DFT results

Within WC, Lu<sub>2</sub>YSc<sub>3</sub>O<sub>9</sub> (lutetium yttrium scandium oxide) (P3m1, no. 156) (+3% (0001) biaxial strain) is found to have a computed minimum direct band gap of 3.642 eV. ilmenite-type MnGeO3 (R-3) (+0.8% biaxial strain in the (0001) plane) was studied in PBEsol, where its unit cell dimension a equals 5.050 Å, its lattice constant c equals 14.21 Å, its crystal density equals 5.572 g/cm³, its average nearest-neighbor distance equals 1.927 Å, its shortest Ge–X distance (X in the first shell) equals 1.890 Å and its longest center-to-vertex distance in the Ge coordination polyhedron equals 1.959 Å. As measured, MnGeO3 (ilmenite, R-3) has a = 5.013 Å (high-pressure phase). As measured, unstrained MnGeO3 (orthopyroxene (enstatite type), Pbca) has a density of 4.777 g/cm³ (X-ray lattice constants). Within PBE, yttrium monoaluminate (R-3c, no. 167) is found to have a volume per atom of 10.4 Å^3/atom. Measurements on YAlO3 (P63/mmc) find a volume of 12.34 Å³/atom (diffraction). Li<sub>2</sub>HfWO<sub>6</sub> (lithium hafnium tungsten oxide) (C2, no. 5) was studied in CHGNet 0.3.0 (machine-learned potential), where its volume per atom equals 12.8 Å^3/atom.